Benchmark for ζ-Cu10Sn3 (P63/m)

Volume
- measured: 14.02 Å³/atom (diffraction)
- calculated, DFT (r2SCAN): 13.85 Å³/atom
- calculated, DFT-PBEsol: 13.66 Å³/atom
- calculated, r2SCAN+rVV10: 13.68 Å³/atom

Lattice constant a
- measured: 7.33 Å
- measured: 7.313 Å (diffraction)
- calculated, DFT (r2SCAN): 7.273 Å

Lattice constant c
- measured: 7.864 Å
- measured: 7.87 Å (diffraction)
- calculated, DFT (r2SCAN): 7.865 Å